DFT results

Task: estimate the r2SCAN+D3(BJ) result for C5H4N2O3S2 in P-1.
Answer: longest distance from S to its first shell of neighbours 1.759 Å

Task: estimate the DFT-HSE06 result for Sr2FeNbO6 in C2/m (+2.4% uniaxial strain along [010]) (remark: not the ground state).
Answer: largest spin moment on one atom 4.179 μB, energy relative to the unstrained cell 5.304 meV/atom and uniaxial stress, positive in tension 5.670 GPa

Q: What does DFT-PBEsol give for CrMn3Ni2 in Amm2 (biaxially strained by +1.6% in the (001) plane)?
A: The volume is 11 Å³/atom.

Q: What does PET-OMat-S (machine-learned potential) give for AlPd6Te in P4/mmm?
A: The bulk modulus is 128 GPa.

Task: estimate the DFT-r2SCAN result for W3MoCu2Ru10 in P4/mmm.
Answer: calculated band gap 0.0 eV

Task: estimate the DFT-r2SCAN result for Ba2LaTaO6 in C2/m ([100] axis strained uniaxially by +1%) (remark: doubtful).
Answer: hole mass (harmonic mean over directions) 1.750 m_e

Task: estimate the N12 result for YAgAl in P-6m2.
Answer: volume 21 Å³/atom

Q: What does rev-vdW-DF2 give for Pt5SSe4Te5 in P3m1?
A: The volume is 22 Å³/atom.

Q: What does DFT-r2SCAN give for La2PdAs2 in P63/mmc (+3% biaxial strain in the (0001) plane)?
A: The strain normal to the (0001) plane is -2.514 %.

Q: What does PET-OMat-S (machine-learned potential) give for YbMn2Ge2 in I4/mmm (biaxially strained by +0.8% in the (001) plane) (remark: not the ground state)?
A: The volume is 17 Å³/atom.
Measurements on unstrained YbMn2Ge2 (I4/mmm) find a volume of 17.89 Å³/atom (diffraction).

Q: What does DFT-HSE06 give for Fe3Au2 in P4/mmm?
A: The net moment is 2.0 μB/atom.

Q: What does DFT-r2SCAN give for Rb2ZnF2I2 in I4/mmm?
A: The energy of formation is -2.0 eV/atom.

Q: What does DFT-PBEsol give for La2FeAlS6 in Fm-3m?
A: The energy of formation is -1.3 eV/atom.

Q: What does DFT-r2SCAN give for SrHfN2O8 in P-3 (remark: doubtful)?
A: The mean electron mass is 3.32 m_e.

Task: estimate the DFT-r2SCAN result for Ti4AlCN2 in P-6m2.
Answer: lattice constant a 2.995 Å, lattice constant c 11.93 Å, density 4.632 g/cm³ and mean distance to the nearest neighbour 2.199 Å

Q: What does DFT-PBEsol give for TiSi2O6 in C2?
A: The calculated smallest direct gap is 4.394 eV.

Q: What does DFT-HSE06 give for Cs2NaYbCl6 in Fm-3m (biaxially strained by -2.4% in the (001) plane)?
A: The density is 3.737 g/cm³, the mean distance to the nearest neighbour is 2.807 Å, the shortest distance from Cl to its first shell of neighbours is 2.557 Å, the longest distance from Cl to its first shell of neighbours is 2.863 Å and the strain normal to the (001) plane is 1.513 %.

Q: What does r2SCAN+D4 give for LuAlH6 in R-3m (at 2 GPa)?
A: The mean electron mass is 0.29 m_e.

Task: estimate the DFT-HSE06 result for Sc3CuSiS7 in P63 (remark: doubtful: the k-points may have missed a band edge, or a crossing of bands).
Answer: calculated smallest direct gap 2.607 eV

Task: estimate the HSE12 result for AgBiOSe in P4/nmm.
Answer: calculated smallest direct gap 1.606 eV

Q: What does HSE06+BSE give for alpha-bismuth ferrite?
A: The binding energy of the lowest direct exciton is 0.355 eV, the energy of the lowest bright exciton is 3.171 eV and the refractive index at 589 nm with excitons is 2.699.
In the lab, BiFeO3 (R3c) shows a refractive index of 2.6 (film, at 635 nm, approximate, on quartz, grown at 700 °C, transmission).

Task: estimate the DFT-HSE06 result for Ca2Sc3O6 in C2/m.
Answer: calculated band gap 0.0 eV

Task: estimate the TASK result for AgCu2PTe4 in Aem2.
Answer: density of states within about 0.4 eV of the Fermi level 0.435 states/eV per atom

Q: What does rigid-ion Morse (force field) give for zinc silicate-II ([001] axis strained uniaxially by -3%)?
A: The volume is 11 Å³/atom.
In the lab, unstrained Zn2SiO4 (R-3) shows a volume of 12.42 Å³/atom (diffraction).